Simulation summary

LuBaTe2Cl in P4/mmm
functional: r²SCAN
elastic constant C13: 13.97 GPa
elastic constant C33: 107.5 GPa
elastic constant C44: 15.89 GPa
Poisson's ratio from the Hill-averaged bulk and shear moduli: 0.266
isotropic aggregate VP: 3.641 km s⁻¹
vt (polycrystal): 2.055 km s⁻¹

GaNi2W in P4/mmm
functional: MS2
formation enthalpy: -0.17 eV/atom

NaTiSe4 in P21/c, +3% biaxial strain in the (010) plane
functional: r2SCAN+D3(BJ)
cell volume per atom: 24.6 Å3/atom
experiment: unstrained NaTiSe4 (P21/c): volume = 23.86 Å³/atom (diffraction)

Ti4ZrSe10 in P-3m1, under an applied pressure of 3 GPa
functional: r2SCAN+rVV10
DOS near EF (about ±0.4 eV): 0.294 states/eV per atom

V2CdSe4 in C2/m
functional: r²SCAN
formation enthalpy: -0.73 eV/atom

Al3NiPt2 in Fmmm
functional: LAK
calculated electronic band gap: 0.00 eV

NiYSe3 in Pnma
functional: BEEF-vdW
calculated electronic band gap: 0.00 eV

Hf2Zr2Ge3 in C2/m
functional: r²SCAN
mean Hf-site bond distance (CN = 4): 2.655 Å

V3Fe2Co3 in Pm
functional: GGA-PBEsol
remark: doubtful
formation enthalpy: -0.02 eV/atom

C12H10CuN12 in P-1, (001) biaxial strain, ε = +0.75%
functional: HSE06+D3(BJ)
largest local spin magnetic moment μ_spin: 0.749 μ_B

tantalum phosphide (TaP) in I41md
functional: r²SCAN
length of lattice vector a: 3.322 Å
c: 11.42 Å
mass density: 11.16 g/cc
avg. NN distance rNN: 2.527 Å
shortest P–neighbor distance in the first coordination shell: 2.527 Å
distance from P to its farthest first-shell neighbor: 2.535 Å
experiment: a = 3.32, c = 11.34 Å (body-centred tetragonal, non-centrosymmetric, single crystal, 300 K, x-ray diffraction), density = 10.9 g/cm³ (NbAs type)

beta-cristobalite-type germania in I-42d
functional: r²SCAN
G_VRH: 18.94 GPa
E_VRH: 46.40 GPa
elastic constant C11: 62.76 GPa
elastic constant C12: -7.28 GPa
elastic constant C13: 23.99 GPa
experiment: GeO2 (amorphous): Young's modulus = 43 GPa; GeO2 (amorphous, vitreous): shear modulus = 18.1 GPa (298 K)

Zr2SnSSe5 in Cm, +1.6% biaxial strain in the (001) plane
functional: rev-vdW-DF2
cell volume per atom: 25.8 Å3/atom

AuRhBa2 in R3m
functional: SCAN
DOS near EF (about ±0.2 eV): 0.831 states/eV per atom

KNbO3 in P4mm
functional: HSE
cell volume per atom: 12.9 Å3/atom
experiment: volume = 12.98 Å³/atom (diffraction)

MoPbF6 in P312, ε_[0001] = -1.5%, uniaxial
functional: HSE
cell volume per atom: 17.7 Å3/atom

NbTlBa2O6 in C2/m
functional: r²SCAN
cell volume per atom: 15.0 Å3/atom

Co3N in P6322, +0.8% biaxial strain in the (10-10) plane
functional: PBEsol+DMFT
largest long-lived d-shell local moment in the paramagnetic state: 0.526 μ_B
maximum instantaneous local moment of a d shell: 1.558 μ_B
quasiparticle mass enhancement factor m*/mb: 2.060

Pu2Co in P-62m, +2.4% biaxial strain in the (0001) plane
functional: GGA-PBEsol
DOS near EF (about ±0.2 eV): 3.556 states/eV per atom
electron spin polarization in an energy window around EF: 70.38 %
largest local spin magnetic moment μ_spin: 4.811 μ_B
energy difference ΔE with respect to the unstrained lattice: 3.026 meV per atom
avg. in-plane stress (+ = tension): 0.634 GPa

Pd2Co3Ni2 in C2/m
functional: EAM (force field)
K0: 166 GPa

Al2LuMg3N3O3 in C2/m
functional: AM05
remark: doubtful
direction-averaged hole mass mh (harmonic mean): 0.435 m_0

Cu3CeB in Pm-3m, constrained to the CeRh3B lattice
functional: GGA-PBEsol
calculated electronic band gap: 0.00 eV

PtTi5 in C2/m
functional: GGA-PBEsol
lowest zone-center optical phonon frequency (negative if imaginary): 73.03 cm^-1

carbon diselenide (CSe2) in P42/mnm
functional: vdW-DF3-opt2
remark: doubtful
direction-averaged hole mass mh (harmonic mean): 1.061 m_0

Rh3Mn2Sb in P-3m1, +3% (0001) biaxial strain, out-of-plane dimension fixed
functional: AM05
net magnetic moment μ: 1.59 μ_B/atom

SnTi2PbO6 in Fm-3m, under an applied pressure of 8 GPa
functional: SevenNet-l3i5 (machine-learned potential)
cell volume per atom: 11.9 Å3/atom

SnCoMn2 in F-43m
functional: HSE
net magnetic moment μ: 2.25 μ_B/atom
experiment: saturation moment per atom = 0.745 μB (polycrystal, 5 K, SQUID)

Sn3Ba8GeP8 in P1, (001) biaxial strain, ε = -0.8%
functional: r²SCAN
me*: 0.57 m_0

Cd2GeSiN4 in I-42m
functional: B3PW91
calculated minimum direct energy gap: 2.204 eV

In2SSe2 in Cc
functional: PET-OMat-S (machine-learned potential)
cell volume per atom: 30.4 Å3/atom

HfAgBaNaS4 in P-421m
functional: SCAN
remark: doubtful: it includes the strain energy of another functional's geometry
relative energy vs. I-4 ordering: 7.359 meV per atom

TaSn2LaO6 in Fm-3m
functional: SevenNet-0 (machine-learned potential)
cell volume per atom: 16.3 Å3/atom